{"compound": "Ba3SrF8", "space_group": "Pm-3m", "method": "DFT (PBEsol)", "K0 [GPa]": 65}
{"compound": "LaPdPb2", "space_group": "P4/mmm", "method": "PET-OMAD-S (machine-learned potential)", "K0 [GPa]": 64}
{"compound": "B11 TiAg", "space_group": "P4/nmm", "method": "DFT (PBEsol)", "K0 [GPa]": 122}
{"compound": "NiCuAl", "space_group": "P3m1", "method": "PET-OMAD-S (machine-learned potential)", "K0 [GPa]": 143}
{"compound": "Hf3TiC4", "space_group": "Pm-3m", "method": "DFT (PBEsol)", "K0 [GPa]": 254}
{"compound": "sphalerite (ZnS)", "system": "at 10 GPa", "method": "DFT (PBEsol)", "K0 [GPa]": 122, "observed": "ZnS (cubic ZnS type, F-43m) at ambient pressure: bulk modulus 76 GPa (mean cation polyhedral modulus, equals crystal's by symmetry)"}
{"compound": "TaWGe", "space_group": "P3m1", "method": "PET-MAD-S 1.6 (machine-learned potential)", "K0 [GPa]": 179}
{"compound": "2H graphite (C)", "method": "rev-vdW-DF2", "K0 [GPa]": 161, "observed": "bulk modulus 36 GPa (graphite)"}
{"compound": "TaVC2", "space_group": "P-6m2", "method": "r2SCAN meta-GGA", "K0 [GPa]": 295}
{"compound": "CsCl-type CaHg", "space_group": "Pm-3m", "method": "PET-OMAD-S (machine-learned potential)", "K0 [GPa]": 39}
{"compound": "HfNbCN", "space_group": "P3m1", "method": "PET-MAD-S 1.6 (machine-learned potential)", "K0 [GPa]": 271}
{"compound": "TaNbC", "space_group": "P3m1", "method": "SevenNet-l3i5 (machine-learned potential)", "K0 [GPa]": 235}
{"compound": "pyrite-type NiAs2", "space_group": "Pa-3", "method": "DFT (PBEsol)", "K0 [GPa]": 134}
{"compound": "HfTiC2", "space_group": "P4/nmm", "method": "MACE-MPA-0 (machine-learned potential)", "K0 [GPa]": 245}
{"compound": "Mg8PbSi3", "space_group": "Pm-3m", "method": "DFT (PBEsol)", "K0 [GPa]": 52}
{"compound": "Zn3CdS4", "space_group": "P-43m", "method": "DFT (PBEsol)", "K0 [GPa]": 75}
{"compound": "CdHgTe2", "space_group": "R3m", "method": "DFT (PBEsol)", "K0 [GPa]": 42}
{"compound": "B2 CoAl", "space_group": "Pm-3m", "method": "DFT (PBEsol)", "K0 [GPa]": 194, "observed": "bulk modulus 162 GPa"}
{"compound": "NbC", "space_group": "P63/mmc", "system": "on the lattice of NbN", "method": "DFT (PBEsol)", "K0 [GPa]": 382, "observed": "unstrained NbC (Fm-3m): bulk modulus 300 GPa (ultrasonic)"}
{"compound": "InAl3Sb4", "space_group": "R3m", "method": "DFT (PBEsol)", "K0 [GPa]": 51}
{"compound": "TaNb3Ru4Sb4", "space_group": "P-43m", "method": "DFT (PBEsol)", "K0 [GPa]": 188}
{"compound": "sulvanite Cu3NbTe4", "space_group": "P-43m", "method": "DFT (PBEsol)", "K0 [GPa]": 37}
{"compound": "SrZnSbF", "space_group": "P4/nmm", "method": "PET-OMAD-S (machine-learned potential)", "K0 [GPa]": 48}
{"compound": "GaAl3As4", "space_group": "P-43m", "method": "DFT (PBEsol)", "K0 [GPa]": 71}